First-principles data

Pd₂Ni₂Zn₃(101̄1) slab (space group #166), 7.0 Å thick film / r²SCAN+rVV10 / surface energy: 2.0 J/m^2
MgSc₄AgZn₂ (space group #166) / HSE06 hybrid DFT / calculated VBM–CBM gap: 0.0 eV
ZrTiSnS₆, Zr(Sn)⁰ in a sheet, 36-atom cell, μi = μi(pure element) / DFT (PBEsol) / formation energy: -3.9 eV
In₂Al₅P₄As₃ (space group #160), V(As)⁰ (site 1 of 3), calculated in a cell of 42 atoms / DFT (PBEsol) (remark: doubtful: the moment doesn't fit the electron count, so bands are partly filled on this k-mesh) / total magnetization of the cell: 0.575 Bohr magnetons / largest atomic spin magnetic moment: 0.048 Bohr magnetons
ZrNiCuSi2 (space group I-4m2) / SevenNet-l3i5 (machine-learned potential) (remark: without LO-TO splitting) / highest Γ-point phonon frequency: 496 cm-1
barium metaniobate(110) slab (space group #12), 10.8 Å thick film / HSE06 hybrid DFT / calculated smallest direct gap: 5.402 eV [expt.: bulk BaNb2O6 (C2221): band gap = 3.84 eV (powder, diffuse reflectance)]
TiRuAl₂ (space group #216) / ωB97X / calculated widest gap in the density of states around EF: 5.109 eV / calculated highest occupied to lowest unoccupied eigenvalue gap: 5.109 eV
ReSeTe, sheet / DFT (PBEsol) / electron affinity: 3.8 eV
antifluorite magnesium silicide, Nb(Mg), 2.5% Nb doping / mTASK (remark: doubtful: the moment doesn't fit the electron count, so bands are partly filled on this k-mesh) / total magnetization of the cell: 2.277 Bohr magnetons / largest atomic spin magnetic moment: 1.485 Bohr magnetons
Rb₂AgCl₇ (space group #12) / MGGAC (remark: doubtful) / reciprocal of the direction-averaged inverse hole effective mass: 3.999 m₀
Zr₅Ga₃(101) slab (space group #140), 9.5 Å thick film / r2SCAN meta-GGA / density of states N(E) averaged over approximately EF ± 0.2 eV: 1.076 states/eV per atom
barium sulfate(100) slab (space group #62), 8.8 Å thick film / DFT-LDA (remark: doubtful: it includes the strain energy of another functional's geometry) / surface energy: 0.7 J/m^2
Cu₃Sn (space group #194) / optB86b-vdW / density of states N(E) averaged over approximately EF ± 0.4 eV: 0.264 states/eV per atom
TiTaIr₂Co₄ (space group #25), V(Co)⁰ (site 1 of 4), 32-atom cell, μi = μi(pure element) / rev-vdW-DF2 (remark: doubtful: it includes the strain energy of another functional's geometry) / formation energy: 2.4 eV
Co₂TlSe₂(101) slab (space group #139), 3.6 Å thick film / PBEsol+DMFT / calculated VBM–CBM gap: 0.0 eV
CdP2 (space group Pna21), Sc substituting for Cd, 1 in 16 / PET-OMat-S+D3(BJ) (machine-learned potential) / ΔE_sub: -1.0 eV
ordered PbS₀.₅Se₀.₅(110) slab (space group #141), 8.5 Å thick film / optB88-vdW / ionization energy: 4.7 eV
cesium hexafluoroiodate(V) (space group #148), (112̄0) surface, 16.2 Å thick film / r2SCAN meta-GGA / electron affinity: 3.1 eV
lithium sodium carbonate (space group #194) / SevenNet-l3i5+D3(BJ) (machine-learned potential) / maximum zone-centre vibrational frequency of the computational cell: 1453 cm-1
La2FeZnC (space group P4/mmm), Ni substituting for Zn, 1 in 6 / r2SCAN meta-GGA (remark: doubtful: the cells may be in different spin or electronic states, so their differences needn't come from the stated change) / unit-cell parameter a: 5.363 angstrom / unit cell dimension c: 3.689 angstrom / mean dopant-site bond length (CN = 8): 3.192 angstrom / ΔV_atom/V_atom: 1.550 %
Ti₂Ru₃Ni₂Al₃(110) slab (space group #99), 6.4 Å thick film / PET-OMat-S (machine-learned potential) / surface energy: 2.0 J/m^2
AgCu₆(010) slab (space group #71), 5.2 Å thick film / vdW-DF-cx (remark: doubtful: it includes the strain energy of another functional's geometry) / surface energy: 2.1 J/m^2
TlAsTe₂ (space group #160) / WC / calculated widest gap in the density of states around EF: 0.345 eV / calculated highest occupied to lowest unoccupied eigenvalue gap: 0.345 eV [expt.: TlAsTe2 (amorphous): optical gap = 0.62 eV (300 K)]
BaPd₂Ge (space group #194) / DFT (PBEsol) / density of states N(E) averaged over approximately EF ± 0.2 eV: 0.624 states/eV per atom / GH: 23.99 GPa / Hill-averaged Young's modulus: 64.44 GPa / elastic constant C11: 135.9 GPa / elastic constant C12: 66.22 GPa / elastic constant C13: 34.61 GPa
Mn₃Ru₂CoAs₃(010) slab (space group #38), 22.0 Å thick film / DFT (PBEsol) / workfunction: 4.4 eV
Cs2InCrI6 (space group Fm-3m) / HSE06 hybrid DFT (remark: not the ground state) / mean atomic volume: 44 Å³/atom
WTe2 (space group Pmn21), sheet, 2 layers / mBEEF / workfunction: 4.7 eV [expt.: WTe2 (Pmn21): work function = 4.9 eV ((001) face, laser ARPES)]
Nb₃Rh₇ (space group #12) / r²SCAN+D3(BJ)-ATM / density of states N(E) averaged over approximately EF ± 0.2 eV: 0.678 states/eV per atom
NiAuZn6 (space group P4/mmm) / SOGGA / density of states N(E) averaged over approximately EF ± 0.4 eV: 0.288 states/eV per atom
AuAg₂(100) slab (space group #71), 5.7 Å thick film / EAM (force field) / surface energy: 1.1 J/m^2
RuIrPd(112̄0) slab (space group #156), 4.1 Å thick film / DFT-LDA / workfunction: 4.7 eV
strontium orthostannate (space group #64), Rh(Sn), on 1 of 4 sublattice sites / r2SCAN meta-GGA / ΔE_sub: 3.2 eV